formula; space group; system; measured; functional; volume per atom [Å^3/atom]
alpha-WB; I41/amd; -1% biaxial strain in the (001) plane; unstrained WB (I41/amd): volume = 10.27 Å³/atom (diffraction); MACE-MPA-0 (machine-learned potential); 10
rock-salt LiF; -; -; volume = 8.17 Å³/atom (diffraction); DFT (PBEsol); 8
NaLaHf2O6; Fm-3m, No. 225; -; -; PET-MAD-S 1.6 (machine-learned potential); 14
ordered Cd0.5Hg0.5Te; P3m1, No. 156; (0001) in-plane biaxial strain of -1%; -; Stillinger-Weber (force field); 33
TiWN2; P-6m2, No. 187; ordering with P-6m2 symmetry, 25% of pairs unlike; -; DFT (PBEsol); 10
Rb2NaScF6; Fm-3m, No. 225; -; -; DFT (PBEsol); 16
SbNbO4; Pnna, No. 52; -; SbNbO4 (Pna21): volume = 13.47 Å³/atom (diffraction); MACE-MPA-0 (machine-learned potential); 15
BaCO3; C2/m, No. 12; -; BaCO3 (Pnma): volume = 15.19 Å³/atom (diffraction); DFT-LDA; 15
GeScSbSe4; I-4m2; +2.4% uniaxial strain along [001]; -; DFT (PBEsol); 25
α-Rh2O3; -; at p = 1.5 GPa; -; r2SCAN meta-GGA; 11
ZrGeO4; Cmmm, No. 65; at p = 6 GPa; ZrGeO4 (I41/a) at ambient pressure: volume = 10.41 Å³/atom (diffraction); PET-OMat-S (machine-learned potential); 11
Zr2Ti2VN5; R-3m, No. 166; (0001) in-plane biaxial strain of +0.8%; -; DFT (PBEsol); 10
ZnWO4; P2/c, No. 13; -; volume = 11.03 Å³/atom (diffraction); DFT (PBE); 11
TiRu2Al; P4/mmm, No. 123; +2% [001] uniaxial strain; -; SevenNet-0 (machine-learned potential); 14
BaPbTi2O6; Pmm2; -; -; DFT (PBE); 14
Ba3SrZr2Nb2O12; I4mm; -; -; DFT (PBEsol); 14